Calculated properties

* CoRhMnSi [F4̄3m, #216]: HSE12 near-Fermi-level density of states (DOS, window half-width ≈ 0.2 eV) 0.216 states/eV per atom, degree of spin polarisation around EF 47.25 %, max. atomic spin moment ms 3.859 μ_B
* NbTi₂ZrN₄ [R3m, #160]: TASK near-Fermi-level density of states (DOS, window half-width ≈ 0.2 eV) 0.406 states/eV per atom
* 1T-palladium ditelluride, [0001]–[11̄00] shear strain: +2.25%: r²SCAN+SOC near-Fermi-level density of states (DOS, window half-width ≈ 0.2 eV) 0.473 states/eV per atom, ⟨vF⟩ 5.929 10⁵ m/s, E(ε) − E(0) 0.397 meV/atom, shear stress 0.248 GPa
* B2 NiMn [Pm-3m], +1% uniaxial strain along [001]: r²SCAN near-Fermi-level density of states (DOS, window half-width ≈ 0.2 eV) 0.520 states/eV per atom, ⟨vF⟩ 4.209 10⁵ m/s, degree of spin polarisation around EF -38.22 %, max. atomic spin moment ms 3.876 μ_B, E(ε) − E(0) 0.398 meV/atom, uniaxial stress σ (positive in tension) 0.711 GPa
* Co₂NiNb [P4/mmm, #123]: SOGGA11 near-Fermi-level density of states (DOS, window half-width ≈ 0.2 eV) 0.772 states/eV per atom, ⟨vF⟩ 2.255 10⁵ m/s, degree of spin polarisation around EF -36.27 %, max. atomic spin moment ms 0.336 μ_B, magnetocrystalline anisotropy energy (positive for an easy axis) -0.004 meV/atom, magnetocrystalline anisotropy energy density (positive for an easy axis) -0.059 MJ/m³
* V2CrTe6 [C2/m]: r²SCAN+rVV10 near-Fermi-level density of states (DOS, window half-width ≈ 0.2 eV) 0.518 states/eV per atom, degree of spin polarisation around EF 51.50 %, max. atomic spin moment ms 3.114 μ_B
* Ga₂CuPdCa [I4̄m2, #119], at p = 2.5 GPa: GGA-PBEsol (remark: doubtful: it relaxed to a cell whose proportions differ from the given one's by over 8%) near-Fermi-level density of states (DOS, window half-width ≈ 0.2 eV) 0.508 states/eV per atom
* GaAg₃Sr₄ [Pmm2, #25]: r²SCAN+SOC near-Fermi-level density of states (DOS, window half-width ≈ 0.2 eV) 0.639 states/eV per atom
* MnFe2MgN [P4/mmm], -1% biaxial strain in the (001) plane: LDA+SOC near-Fermi-level density of states (DOS, window half-width ≈ 0.2 eV) 0.971 states/eV per atom, max. atomic spin moment ms 1.435 μ_B, largest orbital moment magnitude on any atom 0.038 μ_B
* AgNb₂ [Cmmm, #65]: DFT-LDA near-Fermi-level density of states (DOS, window half-width ≈ 0.2 eV) 0.912 states/eV per atom
* AlGa₃NSb₃ [R3m, #160]: OFR2 near-Fermi-level density of states (DOS, window half-width ≈ 0.2 eV) 0.157 states/eV per atom
* La2Ru3CoGa4 [P-4m2]: PBEsol+SOC near-Fermi-level density of states (DOS, window half-width ≈ 0.2 eV) 0.537 states/eV per atom
* Ge₅SiC₄ [Imm2, #44], at p = 9 GPa: GFN1-xTB (tight binding) near-Fermi-level density of states (DOS, window half-width ≈ 0.2 eV) 0.131 states/eV per atom
* Al₅AgTi₄ [P4/mmm, #123], ε = +2.4% along [001], all other strain components zero: r²SCAN near-Fermi-level density of states (DOS, window half-width ≈ 0.2 eV) 0.661 states/eV per atom, E(ε) − E(0) 4.405 meV/atom, uniaxial stress σ (positive in tension) 3.877 GPa
* Cu₂USi₂ [I4/mmm, #139]: HSE near-Fermi-level density of states (DOS, window half-width ≈ 0.2 eV) 0.295 states/eV per atom, degree of spin polarisation around EF 46.69 %, max. atomic spin moment ms 2.463 μ_B; vs experiment: ordered moment 2 μB (for U, neutron powder diffraction)
* Sn₄CuAuPd₄ [Pm, #6]: r²SCAN+rVV10 near-Fermi-level density of states (DOS, window half-width ≈ 0.2 eV) 0.318 states/eV per atom
* Ru₄Ag₃ [R3̄m, #166], +2% equibiaxial strain in (0001): TM near-Fermi-level density of states (DOS, window half-width ≈ 0.2 eV) 0.997 states/eV per atom
* Pd₄TiGe₃ [I4/mmm, #139]: optB88-vdW near-Fermi-level density of states (DOS, window half-width ≈ 0.2 eV) 0.417 states/eV per atom
* Ni₃Fe₂Mn₅ [P4/mmm, #123]: GGA-PBEsol near-Fermi-level density of states (DOS, window half-width ≈ 0.2 eV) 0.970 states/eV per atom, degree of spin polarisation around EF 15.66 %, max. atomic spin moment ms 3.381 μ_B
* W₅Ta₄Hf [P4/mmm, #123], [100]–[001] shear strain: +1.2%: GGA-PBEsol near-Fermi-level density of states (DOS, window half-width ≈ 0.2 eV) 0.869 states/eV per atom, E(ε) − E(0) 0.736 meV/atom, shear stress 1.072 GPa
* PbSnAs₂ [R3m, #160]: TPSS near-Fermi-level density of states (DOS, window half-width ≈ 0.2 eV) 0.460 states/eV per atom, ⟨vF⟩ 7.620 10⁵ m/s
* YCa₂Te₃ [P3̄m1, #164]: GGA-PBEsol near-Fermi-level density of states (DOS, window half-width ≈ 0.2 eV) 0.274 states/eV per atom, G_VRH 28.56 GPa, modulus of elasticity (Hill average) 71.64 GPa, stiffness matrix element C11 84.94 GPa, stiffness matrix element C12 24.55 GPa, stiffness matrix element C13 36.03 GPa
* NbZrCN [Pmma, #51], +1% equibiaxial strain in (001): HSE near-Fermi-level density of states (DOS, window half-width ≈ 0.2 eV) 0.171 states/eV per atom
* Fe6CN2 [P-31m], at 10 GPa: rSCAN near-Fermi-level density of states (DOS, window half-width ≈ 0.2 eV) 0.909 states/eV per atom, degree of spin polarisation around EF -33.89 %, max. atomic spin moment ms 1.905 μ_B
* In₂Hg₂MgSr [P3̄m1, #164]: r²SCAN+SOC near-Fermi-level density of states (DOS, window half-width ≈ 0.2 eV) 0.351 states/eV per atom
* CrPbF₆ [Fm3̄m, #225]: SCAN+rVV10 near-Fermi-level density of states (DOS, window half-width ≈ 0.2 eV) 1.004 states/eV per atom, degree of spin polarisation around EF 100 %, max. atomic spin moment ms 1.990 μ_B
* Ir₇Zr [Fm3̄m, #225]: r²SCAN near-Fermi-level density of states (DOS, window half-width ≈ 0.2 eV) 0.700 states/eV per atom, G_VRH 194.1 GPa, modulus of elasticity (Hill average) 487.1 GPa, stiffness matrix element C11 531.0 GPa, stiffness matrix element C12 231.6 GPa, stiffness matrix element C44 230.9 GPa
* anti-rutile dititanium nitride, uniaxial strain ε = -1.5% along [001]: r²SCAN near-Fermi-level density of states (DOS, window half-width ≈ 0.2 eV) 0.447 states/eV per atom, E(ε) − E(0) 3.789 meV/atom, uniaxial stress σ (positive in tension) -6.657 GPa
* Ag₂S₃ [R3̄m, #166]: rVV10 near-Fermi-level density of states (DOS, window half-width ≈ 0.2 eV) 0.534 states/eV per atom
* Sn₄ZnFe₂ [R3̄m, #166]: GGA-PBEsol (remark: not the ground state) near-Fermi-level density of states (DOS, window half-width ≈ 0.2 eV) 0.935 states/eV per atom, degree of spin polarisation around EF -53.68 %, max. atomic spin moment ms 1.127 μ_B
* LaRuPb [P4/nmm]: MS0 near-Fermi-level density of states (DOS, window half-width ≈ 0.2 eV) 0.899 states/eV per atom
* Cs2NbI6 [Fm-3m]: SCAN+rVV10 (remark: doubtful: a missing or small moment may come from starting with too little spin, or none) near-Fermi-level density of states (DOS, window half-width ≈ 0.2 eV) 1.147 states/eV per atom